First-principles data

Cu₂InBSe₄ [#5], ISPIN = 1; DFT-r2SCAN; E_f: -0.35 eV atom⁻¹
rhombohedral LaOF [#166]; DFT-HSE06; E_f: -4.01 eV atom⁻¹; vs experiment: formation enthalpy -1211 kJ/mol (powder, 298 K, oxide melt drop solution calorimetry)